Calculated properties

Calculations on orthorhombic copper zinc indium antimonide CuZnInSb2 in #47 (at 1.5 GPa) with r²SCAN yield a cell volume per atom of 22.4 Å³/atom.

Calculations on zinc-blende CdSe in #216 (+1.5% biaxial strain in the (111) plane) with PBE+D4 yield a cell volume per atom of 29.3 Å³/atom. In experiments on unstrained CdSe (P63mc), the volume is 28.05 Å³/atom (diffraction).